Computed values

DFT-LDA run on CdHg₂SeTe₂ (Imm2), (100)-oriented surface, film 4.5 angstroms in thickness finished: theoretical minimum direct band gap = 1.186 eV
HSE06 hybrid DFT run on ordered PbS₀.₂Se₀.₄Te₀.₄ (I4mm), (010)-oriented surface, film 9.3 angstroms in thickness finished: theoretical minimum direct band gap = 1.206 eV
HSE06 hybrid DFT run on CdTiTeO₆ (P312), (112̄0)-oriented surface, film 10.3 angstroms in thickness finished: theoretical minimum direct band gap = 3.784 eV
HSE06 hybrid DFT run on lithium strontium arsenide (LiSrAs) (Pnma), (010)-oriented surface, film 4.5 angstroms in thickness finished: theoretical minimum direct band gap = 1.041 eV
HSE06 hybrid DFT run on beryllium hydride (BeH₂) (I4̄2d), (110)-oriented surface, film 11.1 angstroms in thickness finished: theoretical minimum direct band gap = 5.630 eV
HISS+SOC run on cesium copper gold bromide (Cs₂CuAuBr₆) (I4/mmm), (100)-oriented surface, film 11.3 angstroms in thickness finished: theoretical minimum direct band gap = 1.968 eV
PBE0@PBE run on tetragonal hafnia, (100)-oriented surface, film 7.1 angstroms in thickness (remark: doubtful: the cells may differ in a second way, such as a distortion that only some of them made, so their differences needn't come from the stated change) finished: theoretical minimum direct band gap = 6.220 eV [expt.: bulk HfO2 (monoclinic, P21/c): smallest direct gap 5.61 eV (powder, 300 K, diffuse reflectance)]
HSE06 hybrid DFT run on MgBeSe2 (I-42d) finished: theoretical minimum direct band gap = 3.653 eV
HSE06 hybrid DFT run on aluminum selenide (Al₂Se₃), thin film exposing the (110) face, ~7 Å thick, outermost Se replaced by S finished: theoretical minimum direct band gap = 3.440 eV
HSEsol run on cesium zinc iodide (CsZnI₃) (C2/m), (001)-oriented surface, film 12.3 angstroms in thickness finished: theoretical minimum direct band gap = 4.403 eV
HSE06 hybrid DFT run on ordered Mg₀.₄Cd₀.₆S₀.₆Se₀.₄ (R3m), (112̄0)-oriented surface, film 6.2 angstroms in thickness finished: theoretical minimum direct band gap = 2.874 eV
HSE06 hybrid DFT run on lead cadmium sulfide (Pb₂CdS₃) (Cmcm), (001)-oriented surface, film 5.8 angstroms in thickness finished: theoretical minimum direct band gap = 2.551 eV
HSE06+D3(BJ) run on Ga₆Te₂Se₃S (Cm) finished: theoretical minimum direct band gap = 2.035 eV
HSEsol run on Ba₂HfOS₃ (Immm), (010)-oriented surface, film 7.5 angstroms in thickness finished: theoretical minimum direct band gap = 1.971 eV
r²SCAN+rVV10 run on Sc₂CF₂ (P3̄m1) finished: theoretical minimum direct band gap = 1.723 eV
N12 run on HfPt₄S₄Se₆ (C2/m) finished: theoretical minimum direct band gap = 0.583 eV
HISS run on BeZnGe₂As₄ (I4̄), (100)-oriented surface, film 13.8 angstroms in thickness finished: theoretical minimum direct band gap = 1.690 eV
r²SCAN+SOC run on radium cadmium phosphide (RaCd₂P₂) (P3̄m1), (112̄0)-oriented surface, film 6.6 angstroms in thickness finished: theoretical minimum direct band gap = 0.719 eV
HSE06 hybrid DFT run on BaSbAsO₆ (P312), (112̄0)-oriented surface, film 7.7 angstroms in thickness finished: theoretical minimum direct band gap = 4.256 eV
HSE06 hybrid DFT run on ordered Cd₀.₈Zn₀.₂S₀.₈Te₀.₂ (Imm2), (010)-oriented surface, film 8.3 angstroms in thickness finished: theoretical minimum direct band gap = 1.737 eV
HSE03 run on ordered ZrSe₁.₅Te₀.₅ (Cm), nanosheet, 1L finished: theoretical minimum direct band gap = 0.470 eV
HISS run on potassium tetraiodoaurate (KAuI₄) (P2₁/c), (001)-oriented surface, film 20.3 angstroms in thickness finished: theoretical minimum direct band gap = 1.551 eV
sX-LDA run on rubidium cadmium fluoride (Rb₂CdF₄) (I4/mmm) finished: theoretical minimum direct band gap = 6.956 eV
HSE06 hybrid DFT run on potassium mercury chloride (K₂HgCl₄) (C2/m), (001)-oriented surface, film 6.9 angstroms in thickness finished: theoretical minimum direct band gap = 4.539 eV